Calculated properties

TaVO4 (Pmn21) was studied in DFT-PBEsol, where its near-Fermi-level density of states (DOS, window half-width ≈ 0.4 eV) equals 0.404 states/eV per atom and its degree of spin polarisation around EF equals 67.82 %.
AgCu2Sn (F-43m) was studied in DFT-r2SCAN, where its V/N equals 16 Å^3/atom.
Measurements on Pt3Mn (Pm-3m) find a volume of 14.83 Å³/atom (diffraction). L12 Pt3Mn was studied in DFT (LDA), where its V/N equals 14 Å^3/atom.
MnPd2Ni intermetallic (No. 25) (+3.6% shear deformation between [100] and [010]) was studied in DFT-PBEsol, where its average nearest-neighbor distance equals 2.561 angstrom, its distance from manganese to the closest atom in its first coordination shell equals 2.544 angstrom and its longest Mn–X distance (X = first-shell neighbor) equals 2.865 angstrom.
When unstrained WN (P-6m2) is measured, the volume is 10.23 Å³/atom (diffraction). Within PET-OMat-S (machine-learned potential), tungsten nitride (WN) (No. 194) (-1.5% isotropic strain within the (0001) plane) is found to have a V/N of 10 Å^3/atom.
barium titanium zirconium oxide (Ba3Ti2ZrO9) (No. 65) (-0.8% isotropic strain within the (001) plane) was studied in DFT-PBE (remark: doubtful), where its hole effective mass (harmonic mean over directions) equals 1.304 m₀.
In the lab, unstrained MgO (Fm-3m) shows a band gap of 7.8 eV. B4 MgO (-1.5% isotropic strain within the (11-20) plane) was studied in DFT-PBE, where its calculated bandgap energy equals 3.5 eV.
Within DFT-PBE, zirconium tantalum carbide (Zr4TaC5) (No. 139) (uniaxially strained by +0.8% along [100]) is found to have a near-Fermi-level density of states (DOS, window half-width ≈ 0.2 eV) of 0.199 states/eV per atom.
ScPdZnAl intermetallic (No. 216) was studied in DFT-PBE, where its frequency of the lowest Γ-point optical mode (negative values denote imaginary frequencies) equals 103.7 1/cm.
hafnium zirconium oxide (Hf3ZrO8) (No. 25) (+2.25% (100) biaxial strain, out-of-plane dimension fixed) was studied in WC (remark: doubtful: the result may have an error that comes from the set-up or the analysis), where its average electron effective mass equals 1.02 m₀.
Within PBE+D3(BJ), TiS2 (P-3m1) (+3% biaxial strain in the (0001) plane) (remark: without LO-TO splitting) is found to have a maximum zone-center phonon frequency (no LO-TO splitting) of 353 1/cm.
scandium bismuth iron oxide (ScBi2FeO6) (No. 146) was studied in PET-OMat-S (machine-learned potential), where its B0 equals 103 GPa.
cadmium manganese oxide (CdMnO2) (No. 166) (+2.4% (0001) biaxial strain, out-of-plane dimension fixed) was studied in DFT-PBE, where its avg. Fermi velocity vF equals 2.366 10⁵ m/s, its maximum site-projected spin moment equals 4.323 μB, its ΔE vs. the undeformed cell equals 12.91 meV/atom and its mean in-plane stress σ∥ (positive = tensile) equals 6.843 GPa.
Within BLYP, indium gallium nitride (In2GaN3) (No. 156) is found to have a calculated bandgap energy of 0.2 eV.
BaSrHfTiO6 (No. 216) (-2.25% isotropic strain within the (001) plane) was studied in WC, where its calculated bandgap energy equals 2.5 eV.
vanadium tungsten molybdenum silicide (VW2MoSi8) (No. 123) was studied in PET-OMat-S (machine-learned potential), where its V/N equals 13 Å^3/atom.